Calculated properties

Q: What does HSE06@PBE give for ZrHfO4 (P-4m2) (+1% biaxial strain in the (001) plane)?
A: The computed bandgap is 6.11 eV.

Task: estimate the PBEsol result for ZrTaGe2 (Pmm2) (-1.6% uniaxial strain along [010]).
Answer: computed bandgap 0.00 eV

Task: estimate the PBE result for As1 Ga2 P1 (Cmm2).
Answer: computed bandgap 1.20 eV
In experiments on As1 Ga2 P1 (alloy, F-43m), the band gap is 2.0 eV (300 K).

Q: What does PBE give for ferroelectric orthorhombic hafnium oxide (biaxially strained by +2% in the (001) plane, cell otherwise fixed)?
A: The computed bandgap is 4.40 eV.
Measurements on unstrained HfO2 (monoclinic, P21/c) find a band gap of 5.7 eV.

Task: estimate the GW (G0W0 from PBE) result for half-Heusler titanium nickel tin (F$\bar{4}$3m) ((001) plane strained biaxially by +0.75%).
Answer: computed bandgap 0.65 eV

Task: estimate the r2SCAN result for Ag1 O1 Rb1 (I4/mmm) ((100) plane strained biaxially by -1.5%).
Answer: computed bandgap 1.83 eV

Task: estimate the HSE06 result for a 2D sheet of In4 S1 Se1 Te2 (remark: doubtful: differences from other cells or methods may come from unequal k-meshes, smearings or other settings).
Answer: computed bandgap 2.39 eV

Q: What does r2SCAN+D3(BJ) give for Mo3 S8 W1 (Imm2) ((010) plane strained biaxially by +1%)?
A: The computed bandgap is 0.82 eV.

Q: What does GW (G0W0 from PBE) give for hafnium germanate (P$\bar{4}$m2) (P = 20 GPa)?
A: The computed bandgap is 2.53 eV.

Q: What does HSE06@PBE give for perovskite KMgF3 (Pm-3m) (-1.5% uniaxial strain along [110])?
A: The computed bandgap is 9.58 eV.

Task: estimate the r2SCAN result for Nb1 O10 Ta2 V1 (Pm).
Answer: computed bandgap 1.80 eV

Q: What does HSE06@PBE give for a 2D sheet of molybdenum diselenide?
A: The computed bandgap is 2.11 eV.

Task: estimate the PBEsol result for Ir3 Ru4 (R$\bar{3}$m).
Answer: computed bandgap 0.00 eV

Task: estimate the HSE06 result for C2 Si1 Ti1 (P3m1) (at the lattice parameters of HfSiC$_2$).
Answer: computed bandgap 1.69 eV

Q: What does PBEsol give for zinc oxide (R$\bar{3}$m) (at the lattice parameters of NiO)?
A: The computed bandgap is 1.35 eV.
In the lab, unstrained ZnO (phase not stated) shows a band gap of 3.2 eV (near room temperature).

Task: estimate the LDA result for Ba2 O6 Pb1 Sn1 (P4/mmm) (biaxially strained by +1% in the (001) plane, cell otherwise fixed).
Answer: computed bandgap 0.00 eV

Q: What does MS2 give for LuAl3O6 (R3) (on the lattice of GaAl3O6)?
A: The computed bandgap is 6.00 eV.

Q: What does PBE give for cubic boron antimonide?
A: The computed bandgap is 0.77 eV.

Q: What does PBEsol give for Al1 As1 Ga1 N1 (P3m1) ([1$\bar{1}$00] axis strained uniaxially by +1.5%)?
A: The computed bandgap is 0.00 eV.

Q: What does SCAN give for Cd1 Li2 O4 Si1 (C222$_1$)?
A: The computed bandgap is 3.29 eV.

Task: estimate the PBE result for As3 Ga7 Sb4 (R3m).
Answer: computed bandgap 0.00 eV

Q: What does TPSS give for B1 magnesium sulfide?
A: The computed bandgap is 3.22 eV.

Q: What does rev-vdW-DF2 give for N5 Nb1 Ti2 Zr2 (C2/m) (biaxially strained by -3% in the (001) plane, cell otherwise fixed)?
A: The computed bandgap is 0.00 eV.

Task: estimate the LDA result for h-BN (P63/mmc) (+1.5% biaxial strain in the (0001) plane).
Answer: computed bandgap 3.30 eV
In the lab, unstrained BN (hexagonal, P63/mmc) shows a band gap of 6.4 eV (approximate).